compound & space group & case & expt. & theory & remark & result \\
\hline
Mn$_4$Pd$_8$MgInBi$_2$ & C2/m & - & - & PBEsol+DMFT & - & highest long-lived on-site d-electron moment in the paramagnetic (PM) phase 3.984 μ_B; largest equal-time local magnetic moment of any d shell 4.057 μ_B \\
Ba$_2$TiRuO$_6$ & P4/mmm & neutral antisite ruthenium on the titanium sublattice, 40-atom cell, from the pure elements & - & DFT (PBEsol) & doubtful & energy of formation 6.93 eV \\
FeNi$_2$ & P-62m & - & FeNi2 (alloy, Fm-3m): saturation moment per atom 1.444 μB (2 K, SQUID) & HSE12 & doubtful: the cells may be in different spin or electronic states, so their differences needn't come from the stated change & magnetic moment 1.60 Bohr magnetons per atom \\
CsKS & P4/nmm & (100) slab, 12.6 Å film & - & r2SCAN+D3(BJ) & - & CBM depth below vacuum 0.91 eV \\
Al$_4$PAs$_2$Sb & I-42m & (100) slab, 8.6 Å film & - & r2SCAN meta-GGA & - & surface energy per unit area 1.19 J/m2 \\
NiB & C2/c & chlorine dopant on a boron site, 1 in 16 & - & DFT-LDA & - & N(E) within ~0.4 eV of E$_F$ 0.419 states/eV per atom \\
Cs$_3$RbSn$_4$Bi$_4$ & Cm & - & - & DFT (PBEsol) & - & energy relative to the composition-weighted average of CsSnBi and RbSnBi in their P63mc forms 0.442 meV/atom \\
ZnV$_2$O$_6$ & C2 & - & - & r2SCAN meta-GGA & - & strong-absorption onset (α = 10 μm⁻¹) 3.311 eV; reflectance (589 nm) 17.30 %; refractive index n (λ = 589 nm) 2.425; extinction coefficient at 589 nm 0.000; refractive index n (λ = 193 nm) 1.864; extinction coefficient at 193 nm 1.548 \\
Ba$_2$Si & Pnma & (001) slab, 10.0 Å film & - & HSE06 hybrid DFT & - & ionization energy 2.09 eV \\
AgCNS & Pnnm & selenium dopant on a nitrogen site, 25% Se & - & DFT (PBEsol) & - & total magnetization of the cell 1 μ_B; maximum spin magnetic moment on a single atom 0.336 μ_B \\
Fe$_7$InC$_2$ & Fm-3m & - & - & DFT (PBEsol) & - & elastic Debye temperature θ$_D$ 437.7 K \\
Pt$_5$GaP & P4/mmm & neutral platinum self-interstitial, 28-atom cell, from the pure elements & - & MS-PBEl & doubtful: it includes the strain energy of another functional's geometry & energy of formation 2.91 eV \\